First-principles data

formula; space group; case; method; remark; result; experimental value
Ca3PbS; Pm-3m; at 1 GPa; rSCAN; -; volume 29.6 Å^3/atom; -
trigonal ordered MgCl1.5Br0.5; P3m1; -; PBE+D3(BJ); -; static dielectric constant 5.7; -
monoclinic vanadium diphosphide (VP2); C2/m; -; PBEsol; -; mean bond length between the V site and its 8 nearest neighbours 2.436 angstrom; -
cubic PbTi3O4H6; Fm-3m; at 12 GPa; LDA; -; volume 8.3 Å^3/atom; -
monoclinic W2Mo2BP; P2_1; +1.5% uniaxial strain along [100]; PBEsol; -; "average DOS within approximately ±0.4 eV of the Fermi level 0.551 states/eV per atom; strain energy per atom 3.377 meV atom⁻¹; uniaxial stress (tension positive) 5.226 GPa"; -
trigonal TiPtSe4; P-3m1; -; LDA; -; average DOS within approximately ±0.2 eV of the Fermi level 0.305 states/eV per atom; -
rhombohedral La2NP; R-3m; -4.5% biaxial strain in the (0001) plane, other dimensions held; vdW-DF2; doubtful; average DOS within approximately ±0.2 eV of the Fermi level 0.126 states/eV per atom; -
tetragonal barium aluminum tantalate (Ba2AlTaO6); P4/mmm; -; PBE; -; static dielectric constant 49.2; -
tetragonal hafnium oxide (HfO2); P4_2/nmc; +2% biaxial strain in the (001) plane, other dimensions held; CHGNet 0.3.0 (machine-learned potential); -; "strain energy per atom 16.39 meV atom⁻¹; average in-plane stress (σxx + σyy)/2 (tensile > 0) 10.65 GPa"; -
tetragonal manganese sulfide (MnS); I-4m2; -2.25% biaxial strain in the (001) plane; PBE; -; volume 20.3 Å^3/atom; unstrained MnS (F-43m): volume = 21.95 Å³/atom (diffraction)
orthorhombic ordered In0.5Al0.5N; Pmc2_1; +0.8% biaxial strain in the (001) plane; PBE; -; "longest Al–X distance (X = first-shell neighbor) 1.956 angstrom; strain perpendicular to the (001) plane -0.469 %"; -
monoclinic InAlGa2As2P2; Pm; -; LDA; -; ΔEf -0.35 eV/atom; -
trigonal ZrMoN2; P-3m1; +2% uniaxial strain along [0001], other dimensions held; PBEsol; -; "nearest-neighbor distance averaged over all atoms 2.223 angstrom; minimum distance from Zr to its nearest neighbors 2.314 angstrom; longest Zr–X distance (X = first-shell neighbor) 2.314 angstrom"; -
tetragonal SrBaZr2O6; P4/mmm; -; HSE06; -; computed minimum direct band gap 5.094 eV; -
rhombohedral TaCr3Si4; R3; -; MACE-MPA-0 (machine-learned potential); -; volume 13.5 Å^3/atom; -
GaAlO3; Cm; -0.5% biaxial strain in the (001) plane; PBE+D3(BJ); -; hole effective mass (harmonic mean over directions) 3.692 m_e; -